Calculated properties

Formula, Space group, System, Theory, Remark, Formation energy [eV per atom], lab value
Mg2ScAg, P4mm, -, r2SCAN, -, -0.14, -
RbCuS, "P63/mmc, no. 194", -, LDA, -, -0.79, -
Ti3ReNi2, "P4/mmm, no. 123", -, r2SCAN+rVV10, -, -0.41, -
W2MoC2Si, Amm2, -, optPBE-vdW, doubtful: it includes the strain energy of another functional's geometry, -0.01, -
HfTaSi, "Ima2, no. 46", -, PET-OMat-S (machine-learned potential), -, -0.62, -
AgAuAl2O4, "P-6m2, no. 187", "SL with (m, n) = (1, 1)", r2SCAN, -, -2.18, -
Sc4Al3N7, "R3m, no. 160", -, PBEsol, -, -1.69, -
MoRh2Cu, "Pmmm, no. 47", -, PET-OMat-S (machine-learned potential), -, -0.12, -
KAgO2, "C2/c, no. 15", -, HSE06, -, -0.55, -
MoTaNb2C2, "P3m1, no. 156", -, PBEsol, -, -0.50, -
YAgSeS, "P3m1, no. 156", "SL with (m, n) = (2, 2)", PBEsol, -, -1.28, -
palladium monogermanide (PdGe), "R-3m, no. 166", -, r2SCAN+SOC, -, -0.21, -
Ge4S2Se5Te, "P3m1, no. 156", -, BEEF-vdW, -, -0.09, -
magnesium silicon arsenide (MgSiAs2), "Cm, no. 8", -, r2SCAN, -, -0.37, -
Cd4SeTe3, "Cmmm, no. 65", -, r2SCAN, -, -0.44, -
Pt2Si, I4/mmm, -, MS-B86bl, -, -0.75, "formation enthalpy -190 kJ/mol (298.15 K, calorimetry)"
Hf3TeSe, "Cmcm, no. 63", -, HSE06+D3(BJ), -, -0.94, -
Be2TeO, "Cmmm, no. 65", -, TM, -, -1.12, -
Ti6HfAl, "P-6m2, no. 187", -, MACE-MPA-0 (machine-learned potential), -, -0.08, -
BiTeF, "P63mc, no. 186", -, SevenNet-l3i5+D3(BJ) (machine-learned potential), -, -1.14, -
KZrO3, C2/m, -, r2SCAN, doubtful: two programs disagree under PBEsol, -2.73, -
Ta2VB4, "Immm, no. 71", -, LDA, -, -0.78, -
Sr2PbS3, P-3m1, -, PBEsol, -, -1.65, -
Pt2CuAl5, "Pm, no. 6", -, LDA, doubtful: it includes the strain energy of another functional's geometry, -0.53, -